Simulation summary

tetragonal CaC$_{2}$ (#139), compare: mixture; DFT-LDA; LDA equilibrium volume 14.77 Å^3/atom; energy of formation ΔE$_{f}$ (DFT-LDA) 0.080 eV atom⁻¹ [measured: formation enthalpy = -59.8 kJ/mol, or -0.207 eV/atom (C11, 298 K); CaC2 (P-1): volume = 16.32 Å³/atom (diffraction)]
tetragonal ZnPt$_{4}$Pd$_{6}$Co$_{4}$ (#139); DFT (PBEsol) (remark: the magnetic order is undecided); net spin moment 0.6 Bohr magnetons per atom
Sr3BiN (Pm-3m), temperature: 900, bands: hse06, doping: 20; Boltzmann transport with scattering in proportion to the density of states (r²SCAN's bands fitted to HSE06's, with spin-orbit coupling); thermopower at 900 K for electron doping of 10²⁰ cm⁻³ in the DOS scattering model -132 μV/K; Seebeck coefficient at 900 K and a hole concentration of 10²⁰ cm⁻³ (scattering rate proportional to the DOS) 53 μV/K
tetragonal BeNb$_{4}$Si(001) slab (#124); r2SCAN meta-GGA; electron work function 4.7 eV
triclinic Ge$_{3}$Se$_{7}$ (#2); r²SCAN+rVV10; density ρ 4.31 g/cm3; energy relative to the most stable decomposition products 51 meV per atom; energy of cohesion 3.33 eV atom⁻¹ [measured: Ge3Se7 (amorphous, glass): density = 4.277 g/cm³ (ultrasonic)]
GeRu2O6 (P-421m), no spin; r2SCAN meta-GGA; computed band gap 0.0 eV
TiWN3 (Cmcm); r2SCAN meta-GGA; V/N 11 Å^3/atom
monoclinic BeZn$_{4}$O$_{5}$ (#9); r2SCAN meta-GGA; computed lowest direct bandgap 2.02 eV
tetragonal GaCoSr$_{2}$AsO$_{3}$ (#129); r2SCAN meta-GGA; V/N 15 Å^3/atom
Fe3Ge (Pm-3m); r2SCAN meta-GGA; density ρ 8.11 g/cm3; energy relative to the most stable decomposition products -17 meV per atom; energy of cohesion 4.54 eV atom⁻¹; electronic DOS g(E$_{F}$) 0.35 per eV per atom
rhombohedral RuCa$_{3}$ (#166); r2SCAN meta-GGA (remark: the magnetic order is undecided); net spin moment 0.1 Bohr magnetons per atom
orthorhombic ReMgN$_{3}$ (#67); r²SCAN, harmonic; r2SCAN-calculated lowest optical vibrational frequency at Γ (minus sign for imaginary modes) -42 cm-1; max. phonon frequency at q = 0 (r2SCAN, without NAC) 1206 cm-1; ω$_{min}$ at cell-doubling q-points (r2SCAN, negative if imaginary) -32 cm-1; softest unstable phonon frequency calculated with the r2SCAN functional (negative, or 0 if there is none) -42 cm-1; maximum phonon frequency (r2SCAN) 1219 cm-1